Computed values

Q: What does r²SCAN give for NbTe4 in P4/mcc?
A: The volume is 30.2 Å3/atom.
When NbTe4 (P4/mcc) is measured, the volume is 28.88 Å³/atom (diffraction).

Q: What does PET-MAD-S 1.6 (machine-learned potential) give for Mg2Pb3GeSn2S8 in C2/m?
A: The volume is 23.3 Å3/atom.

Task: estimate the MACE-MPA-0 (machine-learned potential) result for Ni1 Pd1 Pt2 Si4 in Pm, no. 6.
Answer: volume 14.4 Å3/atom

Task: estimate the SevenNet-l3i5 (machine-learned potential) result for KCdCrBr6 in P312 (+0.5% biaxial strain in the (0001) plane).
Answer: volume 34.7 Å3/atom

Task: estimate the r²SCAN+D3(BJ)-ATM+SOC result for S1 Se7 Sn3 Ti1 in P3m1, no. 156.
Answer: volume 25.1 Å3/atom

Q: What does GGA-PBEsol give for Al2 Ba1 Hf2 O8 in P3̄, no. 147?
A: The volume is 17.4 Å3/atom.

Task: estimate the SevenNet-0 (machine-learned potential) result for Br6 In1 Tl1 in R3̄, no. 148.
Answer: volume 33.8 Å3/atom

Q: What does AM05 give for Fe1 Ga1 Mn1 W1 in P4̄3m, no. 215?
A: The volume is 12.2 Å3/atom.

Task: estimate the GGA-PBEsol result for Ba4 Bi3 Li1 O12 in Im3̄m, no. 229 (-1% uniaxial strain along [111]).
Answer: volume 15.2 Å3/atom

Q: What does r²SCAN give for ordered CuS₀.₅Te₀.₅ in R3m, no. 160 (at 3 GPa)?
A: The volume is 19.8 Å3/atom.

Task: estimate the GGA-PBEsol result for SrTeWO6 in P3.
Answer: volume 15.0 Å3/atom

Task: estimate the r²SCAN+rVV10 result for Re1 S1 Te1 in Cm, no. 8.
Answer: volume 21.6 Å3/atom
Measurements on Re1 S1 Te1 (F-43m) find a volume of 21.19 Å³/atom (diffraction).

Task: estimate the GGA-PBEsol result for Co3 Ir2 in I4/mmm, no. 139.
Answer: volume 12.0 Å3/atom

Task: estimate the r²SCAN result for Ir1 Pd2 in I4/mmm, no. 139.
Answer: volume 14.7 Å3/atom

Q: What does r²SCAN+D3(BJ) give for F in Fmmm, no. 69 (at 4 GPa)?
A: The volume is 11.1 Å3/atom.

Task: estimate the r²SCAN+D3(BJ) result for Ga2 In4 Se3 Te3 in P3m1, no. 156 (-1.2% biaxial strain in the (0001) plane).
Answer: volume 30.4 Å3/atom

Q: What does r²SCAN give for ordered Zr₀.₇₅Ti₀.₂₅O₂ in P4̄3m, no. 215 (at 5 GPa)?
A: The volume is 10.7 Å3/atom.

Q: What does rSCAN give for ordered Ga₀.₅Al₀.₅Se in I4/mcm, no. 140 (+0.5% biaxial strain in the (001) plane)?
A: The volume is 23.8 Å3/atom.

Q: What does Tersoff (force field) give for C1 Si7 in Pm, no. 6 (at 7.5 GPa)?
A: The volume is 16.0 Å3/atom.

Q: What does r²SCAN give for LaYO3 in R-3?
A: The volume is 16.0 Å3/atom.

Task: estimate the r²SCAN result for O4 W1 Zn1 in P1, no. 1.
Answer: volume 11.6 Å3/atom
Measurements on O4 W1 Zn1 (P2/c) find a volume of 11.03 Å³/atom (diffraction).

Q: What does OFR2 give for Ga1 Mg2 in P6̄2c, no. 190 (at 8 GPa)?
A: The volume is 17.0 Å3/atom.
When Ga1 Mg2 (P-62c) at ambient pressure is measured, the volume is 20.15 Å³/atom (diffraction).

Task: estimate the GGA-PBEsol result for Be1 Mg1 Se4 Zn2 in I4̄2m, no. 121.
Answer: volume 21.7 Å3/atom

Q: What does CHGNet 0.3.0 (machine-learned potential) give for Cs1 O4 Rb2 Rh1 in I4̄m2, no. 119?
A: The volume is 22.9 Å3/atom.